DFT results

With r2SCAN+D4, we obtain for trigonal Hf2ZrSe6 (P-31m) a calculated density of 6.58 g/cm³ and an energy relative to competing phases of 0 meV/atom. Calculations on Rb4Ag33Cl2 (P-3) with r2SCAN+rVV10 yield an average volume per atom of 22.6 Å^3/atom. With hybrid DFT (HSE06), we obtain for Ca3SiO (P63/mmc) a calculated E_gap of 0.95 eV. In the lab, Ca3SiO (Pnma) shows a band gap of 0.87 eV (powder, diffuse reflectance). Calculations on CuNbO4 (P2/c) with hybrid DFT (HSE06) yield a calculated direct band gap of 2.19 eV. Calculations on the (210) surface of OsSi (Pm-3m) with DFT (r2SCAN) yield a specific surface energy of 2.24 J/m^2. Calculations on the (100) surface of Nb3Sb (Pm-3n) with DFT (r2SCAN) yield an adsorption energy of intact H2O (r²SCAN) of -0.82 eV. Calculations on the (100) surface of Sc5Os4Ga (Cmmm) with DFT (r2SCAN) yield a specific surface energy of 2.03 J/m^2. Calculations on hexagonal Ca3Au2C16 (P6/mmm) with DFT (r2SCAN) yield a formation energy of -0.15 eV per atom. Calculations on a Be_Al center in orthorhombic AlPoI (Pmn21) with r2SCAN+rVV10 yield a width of the acceptor-related luminescence band at room temperature of 0.36 eV. With DFT (r2SCAN), we obtain for orthorhombic ordered MnCoNiSn0.5Ge0.5 (Amm2) a bulk elastic modulus of 156 GPa. Calculations on trigonal Zr8Ge2C7(0001) surface (P-3m1) with DFT (r2SCAN) yield an electron work function of 5.08 eV. With DFT (r2SCAN), we obtain for trigonal Sc6Mg2B8F (P-3m1) a bulk elastic modulus of 113 GPa. Calculations on orthorhombic NiRh3O8 (Pmmm) with DFT (r2SCAN) yield a maximum local magnetic moment of 0.74 μB, a Js of 0.00 T, a magnitude of the spin polarisation of the Fermi-level density of states of 0.00 % and a magnetic energy difference ΔE = E_other − EFM (lowest-energy other order) of -10 meV per magnetic atom. Calculations on orthorhombic LaPbGe(010) surface (Cmcm) with DFT (r2SCAN) yield a specific surface energy of 0.62 J/m^2. Calculations on triclinic La5Th3Ge6(001) surface (P1) with DFT (r2SCAN) yield a specific surface energy of 1.06 J/m^2. Calculations on tetragonal Ti3Si2(221) surface (P4/mbm) with DFT (r2SCAN) yield an electron work function of 4.23 eV. With r2SCAN+rVV10, we obtain for Zn3BeTe4 (P3m1) a magnetic moment of 0.00 Bohr magnetons per atom. Calculations on tetragonal ZrSiSb(001) surface (P4/nmm) with DFT (r2SCAN) (remark: on (001), next to Sb) yield a DFT-r2SCAN reaction barrier for H2 dissociation starting from the free molecule and clean surface of 0.93 eV, an ETS(H2 dissociation, r²SCAN) of 0.93 eV and an adsorption energy ΔE_ads of H2 dissociated into neighboring fragments, calculated with r2SCAN of -0.09 eV. Calculations on monoclinic indium antimonate(10-1) surface (P2/c) with DFT (r2SCAN) yield a specific surface energy of 1.37 J/m^2. Calculations on hexagonal RbPt2IrSe6 (P63/mcm) with hybrid DFT (HSE06) yield a calculated E_gap of 1.86 eV. Calculations on tetragonal LiNiAu6 (P4/mmm) with DFT (r2SCAN) yield a calculated density of 16.09 g/cm³, an energy relative to competing phases of 31 meV/atom, a cohesive energy of 3.50 eV per atom and a density of states at the Fermi energy of 0.37 per eV per atom. Calculations on cubic HfNiGe (F-43m) with DD-r2SCANH with spin-orbit coupling yield a calculated E_gap of 0.83 eV. Calculations on Mn2Pd5In (Pbam) with DFT (r2SCAN) yield a calculated density of 10.14 g/cm³, an energy relative to competing phases of 1 meV/atom, a cohesive energy of 4.20 eV per atom and a density of states at the Fermi energy of 0.22 per eV per atom. With DFT (r2SCAN), we obtain for orthorhombic tungsten disilicide (Cccm) a bulk elastic modulus of 236 GPa. In the lab, WSi2 (I4/mmm) shows a bulk modulus of 222 GPa.